Simulation summary

## In3GaBi4 in P-43m
r2SCAN+rVV10 results
modulus of rigidity: 8 GPa
modulus of elasticity in tension: 21 GPa

## TlThF5 in P21/c
r2SCAN results
nuclear quadrupole coupling constant of ²²⁹Th: 1208.1 MHz

## ZrTa2C in P4/nmm
r2SCAN results
ρ_calc: 12.14 g/cc
E_coh: 7.76 eV per atom
N(EF): 0.645 per eV per atom

## Ca3UO6 in R-3
Boltzmann equation in the hybrid HSE06 results
ratio of coherences' conductivity κC to total lattice thermal conductivity at 300 K (Boltzmann equation, HSE06): 8.53 %
κph anisotropy ratio (max/min, 300 K, HSE06-BTE): 1.01
HSE06-BTE phonon thermal conductivity at 300 K, minimised over all directions: 5.51 W/(m K)
mean fractional phonon linewidth ⟨Γ/ω⟩ at T = 300 K from HSE06: 1.9 %
HSE06 lattice thermal conductivity κ_lat at 300 K, averaged over x, y and z: 5.55 W/(m K)

## La5B2O2N4 in C2/m
r2SCAN, with independent particles results
optical constant k of the film at 248 nm: 0.93
optical constant n of the film at a wavelength of 248 nm: 2.44

## BaTe3 in P-421m
r2SCANh results
net magnetic moment μ: 0.0 μB per atom

## NiCuAl in Cmcm
r2SCAN results
second-largest principal plasma energy ħω_p as a fraction of the largest: 0.79
solar absorptance of a flat surface: 34 %
visible light transmittance of a film 200 nm thick: 0.00 %
−ε′/ε″ (555 nm): 0.61
optical reflectivity at a wavelength of 555 nm: 56 %
reflectivity difference ΔR between polarisations at λ = 555 nm: 6 points

## BaY2Te4 in Pnma
strained cells' levels (r2SCAN, without spin-orbit coupling) results
conduction-band deformation potential: 3.0 eV

## RbSm3F10 in Fm-3m
r2SCAN results
enthalpy of formation: -4.3 eV per atom

## YbAu2 in I4/mmm
r2SCAN results
bulk modulus B0: 87 GPa

## Li2Al2CrSbO8 in Cm
r2SCAN+U results
volume per atom: 10 Å3/atom

## GeAsSe in Pnna, start: r²SCAN
GW (G₀W₀@r2SCAN) results
computed energy gap: 2.2 eV

## Bi2Sb2Se3 in R-3m
r2SCAN+D4 results
volume per atom: 29 Å3/atom

## ScSe in P63/mmc
r2SCAN results
volume per atom: 21 Å3/atom
experiment: ScSe (Fm-3m): volume = 20.09 Å³/atom (diffraction)

## LiYB12 in Fm-3m
r2SCAN, from the optical spectrum results
ωp,intra: 1.61 eV

## Ni3Sb in Pmmn
r2SCAN results
bulk modulus B0: 188 GPa

## Ba4ZrN4 in P-1
r2SCAN results
modulus of rigidity: 20 GPa
modulus of elasticity in tension: 54 GPa

## HgSb2 in P-3m1
HSE06 results
computed energy gap: 0.0 eV

## MnPt5P in P4/mmm
r2SCAN results
volume per atom: 15 Å3/atom

## Ag3AsS4 in Pmn21
r2SCAN+rVV10 results
volume per atom: 22 Å3/atom
experiment: volume = 22.33 Å³/atom (diffraction)

## CaMg3Si4O12 in C2
HSE06 results
computed minimum direct band gap: 6.70 eV
ρ_calc: 3.17 g/cc
energy relative to the most stable decomposition products: 16 meV per atom

## Ba3Ge2N2 in P21/m
r2SCAN results
minimum eigenvalue of the electron-phonon resistivity tensor ρe-ph at 300 K: 22.66 μΩ·cm

## HfW7 in Im-3m, (321) surface
r2SCAN results
specific surface energy: 3.5 J m⁻²

## 1T-SiS2 (0001) surface in P-3m1
r2SCAN results
VBM depth below vacuum: 6.8 eV